crystal & symmetry & system & theory & remark & result & experimental value \\
\hline
TiNb & Pmmn, No. 59 & - & LDA (VWN) & - & density of states at the Fermi level 1.049 states/eV per atom & - \\
HInO$_{2}$ & Pmn2$_{1}$, No. 31 & - & GW (G₀W₀@PBE) & - & theoretical band gap 3.48 eV & optical gap = 3.7 eV (at an unstated temperature, by diffuse reflectance, on a powder) \\
barium zinc tungstate (Ba$_{2}$ZnWO$_{6}$) & Fm-3m, No. 225 & -1.2% [110] uniaxial strain & PBEsol & doubtful & mean electron effective mass 1.44 electron masses & - \\
AlB$_{3}$N$_{4}$ & Pm, No. 6 & - & rev-vdW-DF2 & - & theoretical smallest direct gap 3.590 eV & - \\